Simulation summary

* Ti5Fe2Ru8Sn2Si3 (C2/m): r²SCAN+rVV10, quasi-harmonic to first order mean linear thermal expansion coefficient at room temperature from r2SCAN 6.7 ppm/°C, mean linear CTE (300–1000 K, r2SCAN) 7.2 ppm/°C, mode-averaged Grüneisen parameter at room temperature calculated with the r²SCAN functional 1.79, thermal pressure coefficient αK_T at room temperature calculated with r²SCAN 4.88 MPa/K
* barium fluorochloride (Pnma): r²SCAN total magnetic moment per atom 0.00 μ_B/atom
* HfRh (Cmcm): r²SCAN elastic shear modulus 32.6 GPa, Young's modulus of elasticity 92.3 GPa
* Cu4Be3Sn (P4/nmm): r²SCAN+rVV10 ρ 6.87 g/cm³, E_compound − E_competing phases 79 meV/atom, cohesive energy Ec 3.96 eV atom⁻¹, N(EF) 0.30 per eV per atom
* Cs2LiGaAs2 (Ibam): HSE06 calculated band-gap energy 1.74 eV
* LiAgHgGeSe4 (I-4): r²SCAN+rVV10 formation enthalpy -0.48 eV atom⁻¹
* SrCa2Br2F4 (I4/mmm): a hybrid's calculation of manganese's light (HSE06 ΔSCF on r²SCAN+U's structure, scaled to measurement) photon energy of Mn(II) emission 2.35 eV
* calcium carbide-III (C2/m): r²SCANh average volume per atom 16.1 Å³ per atom; vs lab value: CaC2 (P-1): volume 16.32 Å³/atom (diffraction)
* NaGeN (Pnma): optB86b-vdW total magnetic moment per atom 0.00 μ_B/atom
* Na3LaH2O2 (I4/mmm): HSE06 calculated minimum direct band gap 4.54 eV, calculated band gap including spin-orbit coupling 4.39 eV, ρ 3.44 g/cm³, E_compound − E_competing phases 75 meV/atom
* Ra2CeOsO6 (R-3m): r²SCAN (remark: the magnetic order is undecided) highest magnetic moment on any atom 0.91 μ_B, μ_0M_s 0.00 T
* Mg3Cu2(100) slab (P4_132): r²SCAN work function Φ 3.71 eV
* Sc2ZrNi2CuSn3 (Imm2): r²SCAN average energy of a set of vacancies 2.47 eV
* NiZnAs (F-43m): r²SCAN average volume per atom 14.8 Å³ per atom
* Cu2HgGeTe2Se2 (C2): the study of doping limits (r²SCAN+rVV10, against HSE06's band edges) n-type doping limit (E_CBM − EF) 0.02 eV, p-type doping limit above the VBM -0.13 eV
* Sr3Cu2O6 (I4/mmm): r²SCAN (remark: the crystal is unstable) ΔE for O2 release -0.51 eV per molecule
* Ta10NbPd (P4/mmm): phonons alone in r²SCAN, at 300 K r2SCAN electron mean free path at room temperature 3.8 nm
* sapphire (alumina): HSE06 average volume per atom 8.5 Å³ per atom; vs lab value: volume 8.47 Å³/atom (diffraction)
* LaMg4Zn (P-6m2): revTPSS formation enthalpy -0.09 eV atom⁻¹
* Nd2Se2S (Pnma): r²SCAN+rVV10 elastic shear modulus 32 GPa, Young's modulus of elasticity 84 GPa
* Zr3O4S2 (I4/mmm), (001) surface: r²SCAN surface formation energy 0.47 J/m2
* Co2HfSi (Cmcm): r²SCAN average volume per atom 13.5 Å³ per atom
* TlInTeO6 (P-421m): HSE06 calculated minimum direct band gap 1.18 eV, calculated band gap including spin-orbit coupling 1.14 eV
* K3LaF6 (Ia-3): r²SCAN+rVV10 elastic shear modulus 11 GPa, Young's modulus of elasticity 28 GPa